Simulation summary

When Zr (Im-3m) is measured, the volume is 23.72 Å³/atom (diffraction). At the PET-MAD-S 1.6 (machine-learned potential) level, omega-phase zirconium shows a V/N of 23.2 Å³ per atom.

Experiment gives SnPbO3 (Fd-3m) a volume of 15.39 Å³/atom (diffraction). At the MACE-MPA-0 (machine-learned potential) level, orthorhombic SnPbO3 (space group Amm2, #38) shows a V/N of 14.3 Å³ per atom.

At the GFN1-xTB (tight binding) level, trigonal NbWMo2S8 (space group P3m1, #156) (+1.5% [1-100] uniaxial strain) shows a V/N of 17.3 Å³ per atom.

At the r2SCAN level, monoclinic Ca4GeN4 (space group P2_1/c, #14) shows a V/N of 15.4 Å³ per atom.

According to MACE-MPA-0 (machine-learned potential), hexagonal HfZr (space group P-6m2, #187) (at a pressure of 3 GPa) has a V/N of 22.4 Å³ per atom.

According to MS2, orthorhombic Ge7Si (space group Pmm2, #25) has a V/N of 22.6 Å³ per atom.

At the PBEsol level, Al3Nb3N8 (space group Pm) shows a V/N of 13.2 Å³ per atom.

At the PBEsol level, hexagonal titanium orthosilicate (space group P-6m2, #187) shows a V/N of 20.6 Å³ per atom.

In experiments on Rh (Fm-3m) at ambient pressure, the volume is 13.75 Å³/atom (diffraction). At the PBEsol level, face-centered cubic rhodium (at a pressure of 3 GPa) shows a V/N of 13.4 Å³ per atom.

According to PET-MAD-S 1.6 (machine-learned potential), tetragonal Ti3ZrO8 (space group P-4m2, #115) has a V/N of 10.2 Å³ per atom.

As measured, WO2 (P21/c) has a volume of 11.09 Å³/atom (diffraction). According to PBEsol, rutile-type tungsten dioxide has a V/N of 11.0 Å³ per atom.

At the PET-MAD-S 1.6 (machine-learned potential) level, tetragonal Ti5C2N3 (space group I4/mmm, #139) (-0.5% (110) biaxial strain) shows a V/N of 9.7 Å³ per atom.